DFT results

## Pt2NiPdO8 (space group P-1)
rVV10 results
bulk modulus B0: 82 GPa

## FeCo3Ni2 (space group Amm2)
DFT (LDA) results
average DOS within approximately ±0.2 eV of the Fermi level: 1.226 states/eV per atom
spin polarisation near the Fermi level: -37.24 %
maximum local spin moment: 2.163 μ_B

## Mg₃Cu₄Sn (space group I4/mmm), constrained to the Mg₃Cu₄Al lattice
hybrid DFT (HSE06) results
average DOS within approximately ±0.2 eV of the Fermi level: 0.190 states/eV per atom

## Ru₄NiAl₅ (space group C2/m), uniaxial strain ∥ [010]: +3%
PET-MAD-S 1.6 (machine-learned potential) results
volume: 13 A^3/atom

## Hg2PoTe (space group P4/mmm), +2% uniaxial strain along [110]
MS-B86bl results
average DOS within approximately ±0.2 eV of the Fermi level: 0.582 states/eV per atom
mean Fermi speed: 8.318 10⁵ m/s
elastic strain energy: 2.889 meV/atom
uniaxial stress (tension positive): 1.433 GPa

## Ta₆WSi (space group Pm3̄)
optB88-vdW results
average DOS within approximately ±0.2 eV of the Fermi level: 0.797 states/eV per atom

## ZnGa₃ (space group P4/mmm), uniaxial strain ∥ [110]: +1.5%
DFT (r2SCAN) results
a: 2.768 angstrom
lattice parameter c: 8.889 angstrom
mass per unit volume: 6.695 g cm⁻³
mean nearest-neighbor separation: 2.768 angstrom
distance from zinc to the closest atom in its first coordination shell: 2.768 angstrom
distance from Zn to its farthest first-shell neighbor: 2.861 angstrom

## Fe₃Al₂Si (space group P3̄m1), +1% equibiaxial strain in (0001)
DFT-PBEsol results
a: 3.993 angstrom
lattice parameter c: 4.832 angstrom
mass per unit volume: 6.213 g cm⁻³
mean nearest-neighbor separation: 2.404 angstrom
distance from silicon to the closest atom in its first coordination shell: 2.416 angstrom
distance from Si to its farthest first-shell neighbor: 2.423 angstrom

## FeAg₂ZnO₄ (space group P2/m), ↑↑ spin arrangement
BEEF-vdW results
maximum local spin moment: 1.757 μ_B

## Mg2Zn5Se2Te5 (space group R3m)
hybrid DFT (HSE06) results
calculated electronic band gap: 1.6 eV

## Rh₂Pd₃ (space group R3̄m), at 6 GPa
DFT (r2SCAN) results
change in cell volume: -2.536 %

## Sc₄Ag₂HgAl (space group R3̄m), constrained to the Sc₄Ag₂ZnAl lattice
PET-OMat-S (machine-learned potential) results
GH: 34.11 GPa
E_Hill: 90.97 GPa
elastic constant C11: 152.7 GPa
elastic constant C12: 66.46 GPa
elastic constant C13: 53.58 GPa
elastic constant C33: 167.2 GPa

## Ir6SnGe (space group P4/nbm)
vdW-DF-C09 results
remark: doubtful: it includes the strain energy of another functional's geometry
E_f: 0.0 eV/atom

## Hf3S5Se (space group Cm)
DFT-PBEsol results
remark: doubtful
me*: 0.55 m_e

## CuFeBr₂I₂ (space group P1), +2% equibiaxial strain in (010)
DFT-PBEsol results
me*: 3.35 m_e

## FeCoMn₄ (space group P2₁/m), constrained to the FeCoNi₄ lattice
hybrid DFT (HSE06) results
average DOS within approximately ±0.4 eV of the Fermi level: 0.293 states/eV per atom
spin polarisation near the Fermi level: -27.71 %
maximum local spin moment: 3.663 μ_B

## Bi₂Sb₂STe₅ (space group P2/m), +1.5% equibiaxial strain in (001)
DFT (r2SCAN) results
calculated Eg^dir: 0.202 eV

## Zn₈AlGa (space group C2/m), -1.5% biaxial strain in (001), no Poisson relaxation
hybrid DFT (HSE06) results
remark: doubtful: it relaxed to a cell whose proportions differ from the given one's by over 8%
average DOS within approximately ±0.2 eV of the Fermi level: 0.238 states/eV per atom
elastic strain energy: 3.819 meV/atom
mean in-plane stress (negative in compression): -2.716 GPa

## Fe₁₂Ga₂SiGe (space group I4/mmm), magnetic ordering: ferromagnetic
DFT-PBEsol results
average DOS within approximately ±0.4 eV of the Fermi level: 0.940 states/eV per atom
spin polarisation near the Fermi level: -10.22 %
maximum local spin moment: 2.494 μ_B

## wurtzite CdTe (space group P63mc), +4.5% shear strain between [0001] and [11-20]
DFT (r2SCAN) results
me*: 0.09 m_e
expt.: unstrained CdTe (F-43m): electron mass 0.11 m_e (density-of-states)

## CuV₂Si₂ (space group P4/mbm)
SevenNet-0 (machine-learned potential) results
volume: 13 A^3/atom

## L10 CoPt
DFT-PBEsol results
mass per unit volume: 16.33 g cm⁻³
mean nearest-neighbor separation: 2.623 angstrom
a: 2.656 angstrom
lattice parameter c: 3.662 angstrom
Co-site bond length averaged over the 12 nearest neighbours: 2.634 angstrom
expt.: a = 2.691, c = 3.684 Å (diffraction); CoPt (phase not stated): density 15.7 g/cm³ (X-ray density)

## In₃CuO (space group P4/mbm)
DFT-PBEsol results
power reflection coefficient at 589 nm: 68.09 %
refractive index at a wavelength of 589 nm: 2.003
optical extinction coefficient at a wavelength of 589 nm: 4.011
refractive index at a wavelength of 193 nm: 0.845
optical extinction coefficient at a wavelength of 193 nm: 1.705
min. optical phonon freq. at Γ (imag. as negative): -217.2 1/cm

## Nb3Ti2Mo2 (space group R-3m)
PET-OMat-S (machine-learned potential) results
remark: without LO-TO splitting
highest Γ-point phonon frequency: 224 1/cm

## Ba₂Cu₂ZnO₂S₂ (space group I4/mmm)
hybrid DFT (HSE06) results
mass per unit volume: 5.976 g cm⁻³
mean nearest-neighbor separation: 2.369 angstrom
a: 4.094 angstrom
lattice parameter c: 18.68 angstrom
Ba-site bond length averaged over the 4 nearest neighbours: 2.714 angstrom

## TcPt₃O₆ (space group Cmmm), -1.5% equibiaxial strain in (010)
rev-vdW-DF2 results
average DOS within approximately ±0.2 eV of the Fermi level: 0.511 states/eV per atom
elastic strain energy: 4.978 meV/atom
mean in-plane stress (negative in compression): -4.419 GPa

## Au₇Cu (space group Fmmm)
MACE-MPA-0 (machine-learned potential) results
volume: 17 A^3/atom

## Mn₄Co₃Pd (space group P4/mmm)
PET-OMat-S (machine-learned potential) results
elastic constant C44: 101.0 GPa
isotropic Poisson ratio (VRH): 0.328
vL (polycrystal): 5.946 km/s
vt (polycrystal): 3.007 km/s
Debye temperature from elastic wave velocities: 432.2 K

## Cs₂AlGaC₄O₁₂ (space group P1̄)
hybrid DFT (HSE06) results
remark: doubtful
hole effective mass (harmonic mean over directions): 4.807 m_e

## Au₂AlGaO₄ (space group R3̄m)
PET-OMat-S (machine-learned potential) results
elastic constant C44: 34.22 GPa
isotropic Poisson ratio (VRH): 0.319
vL (polycrystal): 5.002 km/s
vt (polycrystal): 2.579 km/s
Debye temperature from elastic wave velocities: 375.6 K

## Ga₂Sb₄P₅As (space group P3m1)
PET-OMAD-S (machine-learned potential) results
remark: without LO-TO splitting
highest Γ-point phonon frequency: 386 1/cm

## PdCu (space group R3̄m)
DFT-PBEsol results
volume: 13 A^3/atom
expt.: PdCu (Pm-3m): volume 13.34 Å³/atom (diffraction)